Simulation summary

[DFT (PBE)] CaCd2P2 (space group P-3m1), (11-20) surface, 4.3 Å film: conduction band minimum below the vacuum level = 3.5 eV
[DFT-LDA] ZnCdO2 (11-20) (space group R3m), film thickness 8.3 Å: conduction band minimum below the vacuum level = 5.2 eV
[PBE+D4] Ca2BaS3 (11-20) (space group P-3m1), film thickness 6.2 Å: conduction band minimum below the vacuum level = 2.4 eV
[WC] Zn2CdMgTe4 (0 1 0) (space group Cm), film thickness 4.5 Å: conduction band minimum below the vacuum level = 3.1 eV
[optB88-vdW] BN, neutral N vacancy in a sheet, under +1.6% of biaxial strain in its plane, 32-atom cell: conduction band minimum below the vacuum level = 2.9 eV
[r2SCAN meta-GGA] chalcopyrite copper indium sulfide (1 1 0) (space group I-42d), film thickness 3.9 Å: conduction band minimum below the vacuum level = 3.8 eV [observed: CuInS2 (chalcopyrite, I-42d): electron affinity 4.04 eV]
[HSE06@PBE] AlInN2 (11-20) (space group P3m1), film thickness 6.6 Å: conduction band minimum below the vacuum level = 4.0 eV
[PBE+rVV10L] SnSSe (space group Cm), two-dimensional crystal, 1L nanosheet (remark: doubtful): conduction band minimum below the vacuum level = 5.3 eV
[DFT (PBE)] ilmenite potassium metaantimonate (11-20), film thickness 10.8 Å: conduction band minimum below the vacuum level = 4.0 eV
[vdW-DF2] epsilon-indium monoselenide, two-dimensional crystal, 2-layer: conduction band minimum below the vacuum level = 4.8 eV [observed: InSe (layered, R3m): electron affinity 4.45 eV (few layers)]
[HSE06 hybrid DFT] WSSe, substitutional Bi impurity at the S site (BiS) in a sheet, 1 out of 12 (remark: doubtful: the step to a band edge, which was taken from another method's bands, may not hold here): conduction band minimum below the vacuum level = 5.2 eV
[r2SCAN meta-GGA] GeSi2 (0 1 0) (space group Imm2), H-capped slab of thickness 17.7 Å: conduction band minimum below the vacuum level = 3.7 eV